Calculated properties

Sr<sub>3</sub>Ga<sub>3</sub>Ge<sub>2</sub>TaO<sub>14</sub> in P321, no. 150, +1% biaxial strain in the (0001) plane; PBEsol (remark: doubtful); hole effective mass (harmonic mean over directions) 3.044 m0
FePt4Ni4 in I4/mmm, -2.4% uniaxial strain along [100]; PBEsol+DMFT; maximum long-time d-shell magnetic moment in the paramagnetic phase 2.706 Bohr magnetons; maximum short-time (τ = 0) d-shell moment 2.898 Bohr magnetons
Cd<sub>2</sub>PbSiSb<sub>4</sub> in I-42m, no. 121; PET-OMat-S (machine-learned potential); cell volume per atom 34.5 Å³/atom
KNi<sub>2</sub>Se<sub>2</sub> in I4/mmm, no. 139; PBEsol; bulk modulus B<sub>0</sub> 46 GPa
C18H8N4O2 in C2/m, -1% uniaxial strain along [100]; r²SCAN+D3(BJ); strain energy E<sub>s</sub> 0.038 meV/atom; uniaxial stress (+ tensile, − compressive) -0.101 GPa
C<sub>12</sub>H<sub>10</sub>Cl<sub>2</sub>ZnN<sub>2</sub>O<sub>4</sub> in P-1, no. 2; r2SCAN; effective mass of electrons 2.56 m0
Zr<sub>2</sub>WTi<sub>2</sub>C<sub>5</sub> in R-3m, no. 166, at 8 GPa; HSE12s; average DOS within approximately ±0.4 eV of the Fermi level 0.167 states/eV per atom
NaCl-type TbTe, +1% biaxial strain in the (110) plane; MACE-MPA-0 (machine-learned potential); cell volume per atom 29.8 Å³/atom [expt.: unstrained TbTe (Fm-3m): volume 28.40 Å³/atom (diffraction)]
Sn<sub>3</sub>Se<sub>4</sub> in C2/m, no. 12, -3% biaxial strain in the (001) plane, other dimensions held; HSE06; calculated E<sub>g</sub> 0.00 eV
CoReSe4 in Cmmm; r2SCAN; E<sub>form</sub> -0.05 eV atom⁻¹
Au<sub>2</sub>HgGeS<sub>4</sub> in Pmn2<sub>1</sub>, no. 31; PBEsol; effective mass of electrons 0.39 m0
CsRbCa<sub>2</sub>P<sub>2</sub> in P4mm, no. 99; HSE06; calculated E<sub>g</sub> 2.24 eV
Au<sub>4</sub>Ag<sub>5</sub> in I4/mmm, no. 139; PBEsol; cell volume per atom 16.7 Å³/atom
BiOF in R-3m, no. 166; r2SCAN; cell volume per atom 15.5 Å³/atom [expt.: BiOF (P4/nmm): volume 14.57 Å³/atom (diffraction)]
CuAsO<sub>4</sub> in C2/m, no. 12; r²SCAN+D4; calculated minimum direct band gap 1.151 eV
InAlPAs in I4<sub>1</sub>md, no. 109; PET-MAD-S 1.6 (machine-learned potential); cell volume per atom 19.9 Å³/atom